DFT results

compound & space group & case & functional & bulk modulus K [GPa] & lab value \\
\hline
ScAl5N6 & R3 & - & DFT-PBEsol & 186 & - \\
wurtzite lithium chloride & - & - & DFT-PBE & 25 & LiCl (Fm-3m): bulk modulus 29.8 GPa \\
Ti4PdPt3Sn4 & P-43m & - & DFT-PBEsol & 147 & - \\
Cu2InAlO4 & P-3m1, trigonal & - & DFT-r2SCAN & 158 & - \\
indium monotelluride & P63/mmc, hexagonal & constrained to the InSe lattice & PBE+D3(BJ) & 58 & InTe (I4/mcm): bulk modulus 28.7 GPa (high-pressure diffraction) \\
B1 gallium arsenide & - & - & GFN1-xTB (tight binding) & 68 & GaAs (F-43m): bulk modulus 74.8 GPa (single crystal, 300 K, from single-crystal elastic constants) \\
Al3PAs2 & P3m1, trigonal & - & MACE-MPA-0 (machine-learned potential) & 88 & - \\
HfTi3N4 & Pm-3m, cubic & - & MACE-MPA-0 (machine-learned potential) & 260 & - \\
w-aluminum nitride & - & - & DFT-PBE & 193 & bulk modulus 210 GPa (wurtzite, 300 K, adiabatic, derived from single-crystal stiffnesses) \\
ZrNb2MoN4 & P-3m1, trigonal & - & DFT-PBEsol & 315 & - \\
marcasite-type ruthenium diarsenide & - & - & PET-MAD-S 1.6 (machine-learned potential) & 145 & - \\
TiMo & Cmmm, orthorhombic & - & DFT-PBEsol & 190 & - \\
AuCuIn8 & C222, orthorhombic & - & PET-OMat-S (machine-learned potential) & 41 & - \\
zincblende aluminum antimonide & - & - & PET-MAD-S 1.6 (machine-learned potential) & 51 & bulk modulus 58.2 GPa (zincblende) \\
Sn2Ge3 & Cm, monoclinic & - & GFN1-xTB (tight binding) & 67 & - \\
ScAlN2 & P4/mmm & - & DFT-PBEsol & 227 & - \\
rhombohedral GeSe & R3m & - & PET-MAD-S 1.6 (machine-learned potential) & 31 & GeSe (Pnma): bulk modulus 37.9 GPa \\
gray selenium (Se) & - & - & PET-OMat-S+D3(BJ) (machine-learned potential) & 25 & bulk modulus 9.1 GPa (hexagonal, 298 K) \\
Ga3InO6 & R3, rhombohedral & - & MACE-MPA-0 (machine-learned potential) & 178 & - \\
Si3N2P2 & P21/m, monoclinic & - & DFT-PBEsol & 88 & - \\
ZnHgSeTe & Pmm2, orthorhombic & - & PET-MAD-S 1.6 (machine-learned potential) & 48 & - \\
ZrTaCSi & P4/mmm & - & MACE-MPA-0 (machine-learned potential) & 171 & - \\
PdPtSbNa & P3m1, trigonal & - & PET-MAD-S 1.6 (machine-learned potential) & 80 & - \\
Pb2CGe & Pmn21 & - & PET-MAD-S 1.6 (machine-learned potential) & 56 & - \\